Simulation summary

[DFT-r2SCAN] Sr2(CN2)Cl2 (C2/m, No. 12): volume = 21.2 Å³ per atom [expt.: volume 20.98 Å³/atom (diffraction)]
[DFT-r2SCAN] Ni3InSnS2 (R-3m, No. 166): spin polarisation of the current, negative for the minority spin = 0.0 %
[r2SCAN, of the electrons alone, at long wavelengths] CsClO3 (R3m, No. 160): refractive index = 1.560, birefringence = 0.101 [expt.: refractive index 1.508 (powder, at 589 nm, along c, grain immersion in white light)]
[isotropic Eliashberg theory in PBEsol] LaRh6Si4 (P-6m2, No. 187): superconducting temperature by isotropic Eliashberg theory = 0.0 K
[r2SCAN, of the electrons alone, at long wavelengths] TiMoB2O8 (I-4m2, No. 119): refractive index = 2.619, birefringence = 0.039
[r2SCAN+rVV10] Pd2Te3Se3 (R-3m): formation energy = -0.13 eV per atom
[DFT-PBEsol] Sr2ScTaO6 (P21/c): volume = 12.9 Å³ per atom
[DFT-PBEsol] Sr2TaTcO6 (Fm-3m): formation energy = -2.65 eV per atom
[r2SCAN+rVV10] LiNbI2Cl6 (P2/m, No. 10) (remark: without LO-TO splitting): highest zone-center phonon frequency = 370 cm⁻¹
[DFT-r2SCAN] Ag3In (P63/mmc, No. 194): volume = 18.3 Å³ per atom [expt.: Ag3In (Pm-3m): volume 17.79 Å³/atom (diffraction)]
[DFT-PBEsol] RbBe2F5 (P31m, No. 157): largest longitudinal piezoelectric stress coefficient = 0.06 C/m², hydrostatic piezoelectric coefficient = 3.5 pC/N, largest coupling of a longitudinal thickness vibration = 0.4 %, least principal strain coefficient in a field along the polar axis = 0.6 pC/N, largest coupling of a shear thickness vibration = 0.3 %, largest transverse coefficient e31,f of a clamped film = 0.08 C/m²
[DFT-HSE06] Rb3NbTe4 (Pnma): computed least direct gap = 1.89 eV
[DFT-r2SCAN] KAsS2 (Cc): static dielectric constant = 10.4
[isotropic Eliashberg theory in r2SCAN] TiAl3-type HfGa3: superconducting temperature by isotropic Eliashberg theory in r2SCAN = 0.0 K
[DFT-r2SCAN] ThBeSi (P-6m2, No. 187): phonon-limited resistivity at 300 K along the best direction in r2SCAN = 11.66 μΩ cm, ratio of the highest to the lowest resistivity by direction in r2SCAN = 1.37, phonon-limited resistivity at 77 K by Ziman's formula in r2SCAN = 1.51 μΩ cm, rise of the phonon-limited resistivity with temperature at 300 K in r2SCAN = 0.41 % per K, Drude lifetime of the electrons at 300 K in r2SCAN = 42.1 fs, plasma energy in r2SCAN = 3.01 eV
[DD-RSH-CAM with spin-orbit coupling] TlAuBr4 (I4/mcm, No. 140): computed excess of the least direct gap over the band gap by DD-RSH-CAM = 0.04 eV
[rev-vdW-DF2] NaSiO (P-3m1, No. 164): net magnetic moment = 0.00 μB per atom
[DFT-r2SCAN] LaNiIrAl5 (Imm2, No. 44): formation energy = -0.75 eV per atom
[r2SCAN+rVV10, averaged at 300 K] CrSCl (I41md, No. 109): mean hole mass = 4.09 mₑ
[DFT-r2SCAN] Li3MgPd2Ge2 (R-3m, No. 166): volume = 14.8 Å³ per atom
[r2SCAN+rVV10] Zn2(NO3)Cl3 (C2, No. 5): volume = 19.1 Å³ per atom
[DFT-r2SCAN] Lu3Al2F15 (R-3c, No. 167): formation energy = -4.14 eV per atom
[r2SCAN+U] Cs2MnVI6 (Fm-3m, No. 225): holes' least distance to the next band, among the states near their edge = 0.00 eV, hole mass in the lightest direction = 3.40 mₑ, hole mass in the heaviest direction = 3.40 mₑ, holes' distance to the next band at their edge = 0.00 eV
[r2SCAN+rVV10] PtBiH (P-6m2, No. 187): net magnetic moment = 0.00 μB per atom